DFT results

Formula & Space group & System & experiment & Method & Remark & Result \\
\hline
tetragonal Al$_5$P$_2$As$_3$ & I$\bar{4}$m2 & at 1.5 GPa & - & PBEsol & - & calculated lowest direct band-gap energy E$_{dir}$ 1.393 eV \\
hexagonal In$_2$TeSe & P$\bar{6}$m2 & - & - & HSE06+D3 & - & lowest optical phonon frequency at Γ (imaginary shown as negative) 16.32 cm^-1 \\
orthorhombic Ag$_2$O$_3$ (silver(III) oxide) & Fdd2 & -3% biaxial strain in the (100) plane & unstrained Ag2O3 (Fdd2): volume = 12.36 Å³/atom (diffraction) & r2SCAN0 & - & cell volume per atom 12 Å3/atom \\
CsRbLiGaH6 & P3m1 & - & - & mBEEF & - & hole effective mass (harmonic mean over directions) 1.035 m0 \\
tetragonal MgCdSi$_2$P$_4$ & I$\bar{4}$ & - & - & PET-MAD-S 1.6 (machine-learned potential) & without LO-TO splitting & highest Γ-point phonon frequency 469 cm^-1 \\
monoclinic Ru$_5$Ge & P2/m & -1% uniaxial strain along [010] & - & PBEsol & doubtful: it relaxed to a cell whose proportions differ from the given one's by over 8%; without LO-TO splitting & highest Γ-point phonon frequency 247 cm^-1 \\
BaHgS2 & R-3m & - & - & SCAN & doubtful: it includes the strain energy of another functional's geometry & heat of formation -1.3 eV per atom \\
rhombohedral SrPtCuZn & R3m & - & - & HSE06 & - & cell volume per atom 22 Å3/atom \\
trigonal CsCdTlCl$_6$ & P312 & +0.75% biaxial strain in the (0001) plane & - & r2SCAN+rVV10 & - & cell volume per atom 34 Å3/atom \\
orthorhombic BaCa$_2$O$_3$ & Immm & - & - & rigid-ion Morse (force field) & - & cell volume per atom 17 Å3/atom \\
tetragonal W$_2$TaAl & P4$_2$/mmc & - & - & PET-OMAD-S (machine-learned potential) & - & polycrystalline shear modulus in the Voigt-Reuss-Hill approximation 108.1 GPa; VRH Young's modulus 278.5 GPa; elastic tensor component C$_{11}$ 428.7 GPa; elastic tensor component C$_{12}$ 125.7 GPa; elastic tensor component C$_{13}$ 117.9 GPa; elastic tensor component C$_{33}$ 393.7 GPa \\
tetragonal Co$_2$HfV & P4/mmm & - & - & HSE06 & - & net magnetization 0.8 Bohr magnetons per atom \\
tetragonal Zr$_2$MoAg & P4/mmm & - & - & MS-PBEl & - & heat of formation -0.1 eV per atom \\
CdIn$_2$SSe$_2$Te & No. 1 & - & - & PBEsol & doubtful & low-frequency dielectric constant 12 \\
rhombohedral NbAs (niobium arsenide) & R3m & on the lattice of ZrAs & - & OFR2 & - & DOS within ~0.2 eV of E$_F$ 1.058 states/eV per atom; average Fermi velocity 2.782 10⁵ m/s \\
monoclinic AlSn$_3$C$_3$N & Pm & - & - & RPA@r2SCAN & - & heat of formation 0.2 eV per atom \\
cubic NiSnP & F$\bar{4}$3m & - & - & LDA & doubtful: the cell is unstable against strain in DFT & elastic tensor component C$_{11}$ 172.4 GPa; elastic tensor component C$_{12}$ 101.8 GPa; elastic tensor component C$_{44}$ -20.78 GPa \\
rhombohedral HgZnSeTe & R3m & - & - & HSE06 & - & calculated lowest direct band-gap energy E$_{dir}$ 0.290 eV \\
rhombohedral In$_4$PSb$_3$ & R3m & -4.5% biaxial strain in the (0001) plane, other dimensions held & - & PET-OMAD-S (machine-learned potential) & - & lowest optical phonon frequency at Γ (imaginary shown as negative) 20.72 cm^-1 \\
orthorhombic SrLaFe & Cmcm & - & - & r2SCAN & - & DOS within ~0.2 eV of E$_F$ 0.981 states/eV per atom; degree of spin polarisation around E$_F$ -27.82 %; max. atomic spin moment m$_s$ 2.732 μ_B \\
monoclinic Cu$_2$ZnCdV$_2$O$_8$ & C2/m & +4.5% biaxial strain in the (001) plane, other dimensions held & - & r2SCAN & - & low-frequency dielectric constant 29 \\
orthorhombic VNbN$_2$ & Pmm2 & - & - & HSE06 & doubtful: it includes the strain energy of another functional's geometry & heat of formation -1.2 eV per atom \\
Hf2ZrS3Se3 & P3m1 & at 2 GPa & - & optPBE-vdW & - & cell volume per atom 23 Å3/atom \\
CsCl-type potassium hydride & - & +1.2% biaxial strain in the (001) plane & - & r2SCAN+D4 & - & low-frequency dielectric constant 10 \\